PET-OMat-S (machine-learned potential) predicts that Mo3Rh2Co in P-6m2 (at 4 GPa) (remark: without LO-TO splitting) has a highest optical phonon frequency at Γ of 252 1/cm.

GGA-PBEsol gives WV3N4 in P3m1 a min. optical phonon freq. at Γ (imag. as negative) of 55.43 1/cm, a c-axis resistivity due to electron-phonon scattering at 300 K of 116.2 μΩ·cm and a λe-ph of 0.812.

GGA-PBEsol predicts that B2BaO6Sn in R-3 (-0.5% biaxial strain in the (0001) plane) has a mean atomic volume of 13 A^3/atom.

HISS+SOC predicts that L12 Co3Ta (+2.4% biaxial strain in the (111) plane) has a calculated E_gap of 0.0 eV.

r²SCAN predicts that Al3As2In4Sb5 in R3m (+3% uniaxial strain along [0001], other dimensions held) has a min. optical phonon freq. at Γ (imag. as negative) of 24.34 1/cm.

r²SCAN predicts that F4OSe3Y4 in I4mm has a direction-averaged optical dielectric constant of 5.072, a n∞ (orientational average) of 2.252 and a Δn (ne − no) of -0.263.

HSE gives Ge4RuP4 in P1 an a-axis length of 5.066 Å, a cell parameter along the b axis of 5.765 Å, a c-axis length of 6.326 Å, a volumetric mass density of 5.282 g/cm³, a mean nearest-neighbour distance of 2.338 Å and a min. P–1NN distance of 2.297 Å.

GGA-PBEsol gives chalcopyrite CuGaSe2 in I-42d (+2.25% biaxial strain in the (110) plane, other dimensions held) (remark: without LO-TO splitting) a highest optical phonon frequency at Γ of 228 1/cm. In experiments on unstrained CuGaSe2 (I-42d), the highest zone-centre phonon is 257 cm⁻¹ (polarised infrared reflectivity).

OFR2 predicts that CuInSb in P3m1 (on the lattice of AuInSb) (remark: doubtful: it relaxed to a cell whose proportions differ from the given one's by over 8%) has a D(E) averaged from about 0.2 eV below to about 0.2 eV above EF of 0.512 states/eV per atom and a mean magnitude of the group velocity on the Fermi surface of 8.544 10⁵ m/s.

GGA-PBEsol gives CuHf2W in P4/mmm an enthalpy of formation of 0.0 eV atom⁻¹.

r²SCAN predicts that GePb5Te6 in C2/m (remark: doubtful) has an electron effective mass m* of 0.15 mₑ.

r2SCAN+SOC predicts that Sr4NiPtCu2P4 in Imm2 (+1% biaxial strain in the (001) plane) (remark: doubtful) has a D(E) averaged from about 0.4 eV below to about 0.4 eV above EF of 0.305 states/eV per atom.

PET-OMAD-S (machine-learned potential) gives BaCdPb in P63/mmc (remark: doubtful: it relaxed to a cell whose proportions differ from the given one's by over 8%; without LO-TO splitting) a highest optical phonon frequency at Γ of 124 1/cm.

LDA gives BaCu2 in P6/mmm a D(E) averaged from about 0.2 eV below to about 0.2 eV above EF of 0.414 states/eV per atom and a mean magnitude of the group velocity on the Fermi surface of 5.407 10⁵ m/s.

PET-MAD-S 1.6 (machine-learned potential) predicts that Cs2HgPo2 in C2/m (+1.5% uniaxial strain along [001], other dimensions held) has an energy difference ΔE with respect to the unstrained lattice of 2.757 meV atom⁻¹ and a tension-positive uniaxial stress of 0.267 GPa.

r²SCAN predicts that ordered Sc0.5In0.5N in Pmmn (at 2 GPa) (remark: without LO-TO splitting) has a highest optical phonon frequency at Γ of 590 1/cm.